Al2Ga2Se3S2 (Cm) | HSE06 (remark: doubtful: it includes the strain energy of another functional's geometry) | formation enthalpy: -0.67 eV per atom
InAlTe3 (Cc) | r2SCAN | unit cell dimension a: 7.474 Å | b: 13.20 Å | unit cell dimension c: 7.399 Å
In2S3 (Cm), 2D sheet, 3L | TPSS | calculated energy band gap: 1.33 eV; vs experimental value: bulk In2S3 (beta, tetragonal, I41/amd): band gap = 2.0 eV (single crystal, optical absorption)
V2Ir9Cu (P4/mmm), neutral Va_Ir center (site 4 of 4), periodic cell with 48 atoms | r2SCAN | near-Fermi-level density of states (DOS, window half-width ≈ 0.4 eV): 0.758 states/eV per atom
BaAg2BiAs (P4/nmm) | MACE-MPA-0 (machine-learned potential) | atomic volume: 26.9 A^3/atom
MgZrRhNi (F-43m), neutral Zr_Mg center, periodic cell with 32 atoms | SCAN | near-Fermi-level density of states (DOS, window half-width ≈ 0.4 eV): 0.644 states/eV per atom
Y2NO (R-3m) | PBEsol | formation enthalpy: -2.51 eV per atom
W3Mo3Ni2 (P4mm), neutral W vacancy (next to 4 Mo, 4 Ni and 4 W), 32-atom cell, from the pure elements | optB86b-vdW (remark: doubtful: it includes the strain energy of another functional's geometry) | formation energy: 2.35 eV
In5AlN3As3 (Cm), Si_As center (site 2 of 3), 1 out of 9 | HSE06 | near-Fermi-level density of states (DOS, window half-width ≈ 0.4 eV): 0.067 states/eV per atom
Au3Cu5 (Cmmm), Zn substituting for Cu (site 1 of 3), 1 in 20 | HSE06 | near-Fermi-level density of states (DOS, window half-width ≈ 0.4 eV): 0.213 states/eV per atom
Mg2Mo3O8 (P63mc), Cu substituting for Mg (6-fold site), 1 in 4 | r2SCAN (remark: doubtful: a label or description may not fit the structure that was computed) | unit cell dimension a: 5.752 Å | unit cell dimension c: 10.41 Å | average bond length at the dopant site (6 nearest neighbors): 2.183 Å | per-atom volume change ΔV/V0: 0.692 %
Ca2Pt3NiSi4 (P-4m2) | HSE12s | near-Fermi-level density of states (DOS, window half-width ≈ 0.4 eV): 0.363 states/eV per atom
Zr2WTi2C5 (R3m), neutral v_C center (next to 3 Ti and 3 Zr), periodic cell with 40 atoms | HSEsol | near-Fermi-level density of states (DOS, window half-width ≈ 0.4 eV): 0.236 states/eV per atom
AgBiSTe (100) surface (P4/nmm), 9.4 Å thick film | r2SCAN+SOC | E_vac − E_CBM: 4.87 eV
Hg5ZnS6 (P3m1), neutral Hg_i center, periodic cell with 36 atoms | BEEF-vdW | calculated energy gap between occupied and unoccupied states: 0.092 eV
PbBi2SnO6 (R-3), neutral Sn_Bi center, vs. pure elements, 40 atoms/cell | HSE06 (remark: doubtful: it includes the strain energy of another functional's geometry) | formation energy: 0.17 eV